Task: estimate the HSE06 result for Sb2As3Se9 (P21/c).
Answer: calculated electronic band gap 1.69 eV

Task: estimate the r2SCAN result for YMoN2 (#2).
Answer: calculated electronic band gap 0.33 eV

Q: What does HSE06 give for Ca2CeO4 (#55)?
A: The calculated electronic band gap is 4.13 eV.

Task: estimate the G0W0 with spin-orbit coupling result for KCd2Br5 (#11).
Answer: calculated electronic band gap 4.84 eV

Q: What does r2SCAN+rVV10 give for Ba2P2Se6 (P21/c)?
A: The calculated electronic band gap is 2.54 eV.

Task: estimate the HSE06 result for Na2ZnSnO4 (#7).
Answer: calculated electronic band gap 3.47 eV

Task: estimate the G0W0 with spin-orbit coupling result for NaSrAs (P-62m).
Answer: calculated electronic band gap 1.90 eV

Task: estimate the HSE06 result for GaAlBr4 (Pnna).
Answer: calculated electronic band gap 4.97 eV

Q: What does HSE06 give for Li2ZrCl6 (lithium hexachlorozirconate) (#162)?
A: The calculated electronic band gap is 4.53 eV.

Task: estimate the HSE06 result for BaCdAsF (#129).
Answer: calculated electronic band gap 1.66 eV

Task: estimate the HSE06 result for Ag2InAlO4 (#164).
Answer: calculated electronic band gap 2.05 eV

Q: What does HSE06 give for Cu2HgSiSeS3 (#8)?
A: The calculated electronic band gap is 1.42 eV.

Q: What does HSE06 give for Sb4S3 (Pnma)?
A: The calculated electronic band gap is 2.06 eV.

Task: estimate the HSE06 result for Ba5B4O10F2 (C2/c).
Answer: calculated electronic band gap 6.34 eV

Q: What does HSE06 give for SrZrSi2O7 (#14)?
A: The calculated electronic band gap is 6.76 eV.

Q: What does HSE06 give for Ba5Bi3O (Fmmm)?
A: The calculated electronic band gap is 0.42 eV.

Task: estimate the HSE06 result for Sr3Ga2N4 (#52).
Answer: calculated electronic band gap 2.78 eV

Task: estimate the HSE06 result for TmMoO4Cl (C2/m) (remark: 4f levels left out).
Answer: calculated electronic band gap 3.74 eV

Q: What does r2SCAN give for CaCu10Zn2 (#69)?
A: The calculated electronic band gap is 0.00 eV.

Q: What does r2SCANh give for Nd2O3 (neodymium sesquioxide) (#206) (remark: 4f levels left out)?
A: The calculated electronic band gap is 4.93 eV.
In the lab, Nd2O3 (Ia-3) shows an optical gap of 4.8 eV (give or take 0.1, at an unstated temperature, by spectroscopic ellipsometry, on an epitaxial film).

Q: What does HSE06 give for Cd5Se4S (P3m1)?
A: The calculated electronic band gap is 1.54 eV.

Q: What does HSE06 give for MgZnTi2O6 (#146)?
A: The calculated electronic band gap is 5.04 eV.

Q: What does r2SCANh give for Tl2SnO3 (#62)?
A: The calculated electronic band gap is 1.96 eV.

Task: estimate the DD-r2SCANH with spin-orbit coupling result for Na2MgSnTe4 (#5).
Answer: calculated electronic band gap 1.85 eV

Q: What does r2SCANh give for Cs2W(O2)4 (P21/c)?
A: The calculated electronic band gap is 3.84 eV.

Task: estimate the r2SCAN result for MgTiIn2 (#123).
Answer: calculated electronic band gap 0.00 eV

Task: estimate the HSE06 result for rynersonite (calcium metatantalate).
Answer: calculated electronic band gap 5.11 eV
In the lab, CaTa2O6 (phase not stated) shows a band gap of 4.0 eV.

Q: What does DD-RSH-CAM with spin-orbit coupling give for chalcopyrite BeSnAs2 (I-42d)?
A: The calculated electronic band gap is 1.20 eV.

Q: What does HSE06 give for KInTe2 (#140)?
A: The calculated electronic band gap is 1.72 eV.

Task: estimate the HSE06 result for Sr2CuCoN2 (Pmmm).
Answer: calculated electronic band gap 0.61 eV

Q: What does HSE06 give for SrSn3O4 (#190)?
A: The calculated electronic band gap is 2.39 eV.

Task: estimate the r2SCAN+rVV10 result for LuP3O9 (lutetium metaphosphate) (#9).
Answer: calculated electronic band gap 6.29 eV